Crystal	Space group	System	Functional	Remark	Result	expt.
spinel GeCu2O4	I41/amd	Se substituting for Cu, 1 in 8	r2SCAN	not the ground state	largest local magnetic moment (spin contribution) 0.694 Bohr magnetons	-
Nb2Rh(100)	I4/mcm, No. 140	9.3-Å-thick slab	SevenNet-0 (machine-learned potential)	-	surface energy per unit area 2.1 J/m²	-
Cu2ZnGeS2Te2	P1, No. 1	-	HSE06	-	theoretical energy band gap 1.1 eV	-
LaAu2ZnGa	I-4m2, No. 119	Ni dopant on an Au site (Ni_Au), sublattice concentration 1/10	r2SCAN+rVV10	-	N(E) within ~0.4 eV of E_F 0.582 states/eV per atom	-
Mg6In2Ga	P-62m, No. 189	neutral Ga interstitial (Ga_i), pure-element reservoirs, 27-atom supercell	vdW-DF-cx	doubtful: it includes the strain energy of another functional's geometry	ΔE_f 1.6 eV	-
Co2Pt2Cu(110)	Imm2, No. 44	4.3-Å-thick slab	PBEsol	-	mean NN distance 2.456 Å; height difference between the highest and lowest nuclei in the film 2.214 Å; min. internuclear distance 2.343 Å	-
Ti5Mn3In	Imm2, No. 44	-	PBEsol	doubtful: the cell and its end members may not have kept one structure	mixing enthalpy with respect to I4/mmm Ti8In and I4/mmm Mn8In -179.4 meV/atom	-
SrCu	Pnma	-	r2SCAN+SOC	-	N(E) within ~0.4 eV of E_F 0.540 states/eV per atom	-
scheelite-type ScVO4	I41/a	(001) surface, 13.2 Å film	HSE06	-	theoretical energy band gap 4.1 eV	bulk ScVO4 (I41/amd): optical gap = 3.49 eV (77 K, lowest band of the luminescence excitation spectrum)
Co2NiCu(11-20)	R3m, No. 160	6.2-Å-thick slab	HSE06	-	theoretical energy band gap 0.0 eV	-
MoPt	Pmma	(110) surface, 4.6 Å film	HSEsol	-	theoretical energy band gap 0.0 eV	-
TaNb2WCo12	P3m1, No. 156	Zr dopant on a Nb site (Zr_Nb) (site 1 of 2), sublattice concentration 1/6	r2SCAN	-	N(E) within ~0.4 eV of E_F 0.856 states/eV per atom	-
Y2Ga2I5Cl3	P1, No. 1	-	rVV10	-	volumetric mass density 3.962 g/cc; mean NN distance 2.883 Å; length of lattice vector a 7.879 Å; b 8.119 Å; cell parameter along the c axis 8.454 Å; I–neighbour distance averaged over the 3 closest atoms 3.155 Å	-
Fr3KCl4	Cmmm, No. 65	-	PBEsol	-	bulk elastic modulus 15 GPa	-
Y2ScIn3Se6	C2/m, No. 12	-	r2SCAN	-	length of lattice vector a 7.050 Å; b 12.20 Å; cell parameter along the c axis 8.039 Å	-
MgZn5S4Se2	Cm, No. 8	neutral antisite Se on the Zn sublattice (Se_Zn) (site 5 of 5), pure-element reservoirs, 24-atom supercell	r2SCAN	-	ΔE_f 4.2 eV	-
V5Si(100)	Cmmm, No. 65	4.1-Å-thick slab	PBEsol	-	surface energy per unit area 2.6 J/m²	-
Pt3Sn2(001)	Pnma, No. 62	8.8-Å-thick slab	N12	-	electron work function 4.5 eV	-
Ba2Ta2O7	C2/m	-	MGGAC	doubtful	hole conductivity effective mass (directional harmonic mean) 2.677 m₀	-
YScN2	R-3m, No. 166	-	TASK	-	theoretical energy band gap 0.9 eV	-
CsMgBi	P4/nmm	(100) surface, 5.0 Å film	TM	-	electron affinity 1.6 eV	-
PtCu3(100)	I4/mmm, No. 139	3.7-Å-thick slab	GAM	-	electron work function 4.7 eV	-
La2Sn2O7	Fd-3m	C substituting for O (next to 2 Sn), 1 in 28	PBEsol	-	substitution energy 8.3 eV	-
Ba6NiCu	P-31c	(11-20) surface, 7.6 Å film	r2SCAN	-	surface energy per unit area 0.4 J/m²	-
Fe3Al	P63/mmc	(10-11) surface, 9.0 Å film	PET-OMat-S (machine-learned potential)	-	surface energy per unit area 2.3 J/m²	-
Ti2RuAu(110)	P4/mmm, No. 123	6.4-Å-thick slab	PBEsol	-	electron work function 4.4 eV	-
ordered Zr0.875Ti0.125N	P4/mmm, No. 123	neutral missing N atom (v_N) (site 3 of 4), supercell size: 32 atoms	LDA	-	N(E) within ~0.4 eV of E_F 0.370 states/eV per atom	-
Cd3ZnS3Te	P3m1	(11-20) surface, 10.3 Å film	PET-OMAD-S+D3(BJ) (machine-learned potential)	-	surface energy per unit area 0.4 J/m²	-
Ca5ZnO6	C2/m	(010) surface, 5.0 Å film	PBEsol	-	theoretical energy band gap 1.2 eV	-
Ti3WZn2	P4/mmm, No. 123	-	HSEsol	-	N(E) within ~0.4 eV of E_F 0.599 states/eV per atom	-
Ag3In2Sn2(110)	C2/m, No. 12	9.0-Å-thick slab	r2SCAN	-	N(E) within ~0.2 eV of E_F 0.347 states/eV per atom	-
Ba2ScZrO6	Fm-3m	Hf substituting for Zr, 1 in 4	LDA	doubtful: it includes the strain energy of another functional's geometry	substitution energy -0.5 eV	-